Computed values

1. lead zinc telluride PbZnTe₂, freestanding sheet, in-plane εxx = εyy = +0.5%: AM05 (remark: doubtful) CBM depth below vacuum 4.1 eV
2. zinc-blende SiGe, +0.75% biaxial strain parallel to (001): DFT (PBEsol) calculated minimum direct energy gap 1.389 eV
3. iridium cobalt nickel silicide IrCoNiSi₆ in P3m1, at p = 4.5 GPa: SevenNet-0 (machine-learned potential) atomic volume 14 A^3/atom
4. tin phosphide SnP₃ in R3̄m, ε_[0001] = +1.5%, uniaxial: PET-OMat-S (machine-learned potential) atomic volume 22 A^3/atom [lab value: unstrained SnP3 (R-3m): volume = 20.65 Å³/atom (diffraction)]
5. SbB₅P₆ in P6̄2m, at p = 2 GPa: PBE+D3(BJ) density of states within about 0.4 eV of the Fermi energy 0.278 states/eV per atom
6. In₂TeS in Ima2: optB88-vdW atomic volume 30 A^3/atom
7. Ag6AsPS6 in R3, -1.2% uniaxial strain along [0001]: DFT (PBEsol) direction-averaged hole mass mh (harmonic mean) 0.512 mₑ, strain energy 0.154 meV per atom, σ (uniaxial, tension positive) -0.146 GPa
8. tin magnesium oxide Sn₃MgO₄ in Amm2, -0.8% biaxial strain parallel to (001): PBE+D3(BJ) strain energy 1.252 meV per atom, direction-averaged in-plane stress σip (positive for tension) -1.292 GPa